First-principles data

At the r²SCAN level, Li4SiO4 (Cmcm) shows a net magnetization of 0.00 μB/atom.
According to r²SCAN, CrKS2 (Fd-3m) has a maximum local magnetic moment of 2.95 Bohr magnetons, a net magnetization of 0.43 T and an energy of the lowest non-ferromagnetic order relative to the ferromagnetic state of 23 meV per magnetic atom. In the lab, CrKS2 (R-3m) shows an ordered moment of 3.04 μB (powder, for Cr, neutron diffraction).
At the r²SCAN level, Tc2KRbCl6 (Fm-3m) shows a D_calc of 3.16 g/cm3, a ΔE vs. competing phases of 257 meV atom⁻¹ and a cohesive energy (E_coh) of 3.44 eV atom⁻¹.
At the r²SCAN level, Mn3CrBaAs3 (Cmme) shows an atomic volume of 21.3 Å³/atom.
According to r²SCAN, BeEuSi (I41md) has a net magnetization of 2.38 μB/atom.
According to r²SCAN, a (100) slab of Pd4Nb5P4 (I4/m) has a surface formation energy of 1.73 J m-2.
According to r²SCAN, monoclinic LiBO2 has an atomic volume of 9.2 Å³/atom. When it is measured, the volume is 9.26 Å³/atom (diffraction).
According to PBE, Lu4O4SeS (C2/c) has a formation energy of -3.06 eV atom⁻¹.
According to r²SCAN, Cs2HgF2 (P4/nmm) has a net magnetization of 0.00 μB/atom.
At the PBE level, Re2VLu2Si4 (P21/c) shows a net magnetization of 0.00 μB/atom.
At the r²SCAN level, Cr2Fe2KSe5 (R3m) shows a net magnetization of 0.00 μB/atom.
At the r2SCAN+rVV10 level, ThLaTlS4 (I212121) shows an atomic volume of 24.1 Å³/atom.
According to HSE06+D3, Hg3AsSe4Br (P63mc) has a calculated minimum direct band gap of 2.23 eV, a D_calc of 7.54 g/cm3 and a ΔE vs. competing phases of -11 meV atom⁻¹.
According to r2SCAN+rVV10, perovskite CoNaF3 has a formation energy of -2.58 eV atom⁻¹.
At the HSE06 level, HfCa2O4 (P21/c) shows a calculated minimum direct band gap of 6.08 eV.
At the r2SCAN+U level, Mg4Mn2HfO8 (I4/mmm) shows an atomic volume of 11.0 Å³/atom.
At the HSE06 level, SnCd3As2Te2 (Pmc21) shows a calculated minimum direct band gap of 0.48 eV.
According to r²SCAN, K10Cu3O7 (P1) has a D_calc of 2.67 g/cm3, a ΔE vs. competing phases of 63 meV atom⁻¹ and a cohesive energy (E_coh) of 3.13 eV atom⁻¹.
At the r2SCAN+rVV10 level, Cs3PSe3 (P213) shows a D_calc of 3.91 g/cm3, a ΔE vs. competing phases of 47 meV atom⁻¹ and a cohesive energy (E_coh) of 3.07 eV atom⁻¹.
At the r2SCAN+rVV10 level, AgCs2Br4 (P4/mmm) shows an atomic volume of 41.6 Å³/atom.
At the r²SCAN level, LaCsS2 (R-3m) shows a shear modulus G of 22 GPa and a Young's modulus of 55 GPa.
According to PBE, NaBaP (P-62m) has a net magnetization of 0.00 μB/atom.
At the PBE level, Fe4HfSc (F-43m) shows a formation energy of -0.32 eV atom⁻¹.
According to PBE, BeMg3Se4 (I-42m) (compare: mixture) has a volume per atom (PBE) of 24.22 Å³/atom and a GGA-PBE formation energy E_form of -1.109 eV atom⁻¹.
According to a test of r2SCAN+U's magnetic order (no splitting calculated), α-CrPO4 has an average altermagnetic splitting ⟨ΔE⟩ from HSE06 of 0.000 eV.
According to HSE06, delafossite AlCuO2 (R-3m) has a calculated minimum direct band gap of 3.98 eV.
At the r²SCAN level, CaMgZnAs2 (P-3m1) shows an atomic volume of 22.0 Å³/atom.
According to r²SCAN, BeCrTi4Te2 (I4/mcm) has an atomic volume of 16.6 Å³/atom.
According to r²SCAN, AgMg2AlS4 (Pmn21) has an atomic volume of 22.0 Å³/atom.
According to PBEsol+DMFT at 600 K, paramagnetic, La2NiAlO6 (C2/m) (double counting: following, kelvin: 600) has a largest persistent on-site moment along one axis in the paramagnetic DMFT solution of 1.0 Bohr magnetons and a max. local √⟨m_z²⟩ (DMFT) of 1.34 Bohr magnetons.
According to r²SCAN, Th2O2NH (P-4m2) has a D_calc of 9.64 g/cm3, a ΔE vs. competing phases of 10 meV atom⁻¹ and a cohesive energy (E_coh) of 6.93 eV atom⁻¹.
According to PBE, La2RuSbSe (P4/nmm) has a calculated bandgap of 0.00 eV.